Simulation summary

crystal, space group, method, remark, calculated band-gap energy [eV], measured
Y2Pd3Ga4Al, P-4m2, r2SCAN, -, 0.00, -
TlBaBr₃, "Cmcm, orthorhombic", HSE06, -, 4.42, -
Pr₂NpO₆, "Pnnm, orthorhombic", HSE06, 4f levels left out, 4.08, -
InGaUBr₆, "P3̄1c, trigonal", r2SCAN+U, -, 0.89, -
Na₃La₂SmS₆, "C2/m, monoclinic", HSE06, 4f levels left out, 3.25, -
TlCu₃S₃, "Pm3̄n, cubic", HSE06, -, 0.00, -
YSe2Cl2, C2/m, HSE06, -, 1.63, -
Na₂TlInCl₆, "R3, rhombohedral", HSE06, -, 4.35, -
Sr₆Sb₂PS, "P2₁/c, monoclinic", HSE06, -, 0.00, -
LiBaCrF₆, "P2₁/c, monoclinic", HSE06, -, 5.90, -
Na₂U₂HfTe₆, "C2/m, monoclinic", HSE06, -, 0.40, -
Ba₆Fe₂₅S₂₇, "P4̄m2, tetragonal", HSE06, -, 0.91, -
Cs₃KBi₂O₅, "Cm, monoclinic", HSE06, -, 3.82, -
La₂NiSn, "Pnma, orthorhombic", r2SCAN, -, 0.00, -
C₁₆H₁₂N₂O, "P2₁, monoclinic", r2SCAN+rVV10, -, 1.87, -
K3Ag2HgF9, C2/m, HSE06, -, 0.48, -
RbMoH₂Cl₈, "P1̄, triclinic", r2SCAN+U+rVV10, -, 0.95, -
Sr₇Zr(BO₃)₆, "R3̄, rhombohedral", GW (G₀W₀@r2SCAN), -, 7.14, -
EuAsO₂Br, "P2₁/m, monoclinic", HSE06, -, 2.42, -
Ni₃Bi₂, "P3̄m1, trigonal", HSE06, -, 0.00, -
TlUSe₂Cl, "P2₁/m, monoclinic", r2SCAN+rVV10, -, 0.49, -
calcium zirconium selenide, "Pnma, orthorhombic", HSE06, -, 0.86, -
Cu₂HfBr₆, "R3̄, rhombohedral", r2SCAN+rVV10, -, 1.75, -
Rb2U2SnSe6, C2/m, HSE06, -, 1.85, -
Ca₂RhRuO₆, "P2₁/c, monoclinic", HSE06, -, 1.19, -
ScAmO₃, "Pnma, orthorhombic", HSE06, -, 2.87, -
CmAsO3, P21/m, HSE06, -, 3.91, -
CaSnSi4O10, P4/ncc, HSE06, -, 4.67, -
Si₂Se, "Cmcm, orthorhombic", HSE06, -, 0.50, -
Cs₂Sc₂ZrSe₆, "C2/m, monoclinic", HSE06, -, 1.87, -
EuZn₂As₂, "P3̄m1, trigonal", HSE06, -, 0.54, "band gap 1.12 eV (single crystal, 300 K, absorption edge in infrared reflectivity and transmission)"
Po₃Br, "P1̄, triclinic", r2SCAN+rVV10, -, 0.00, -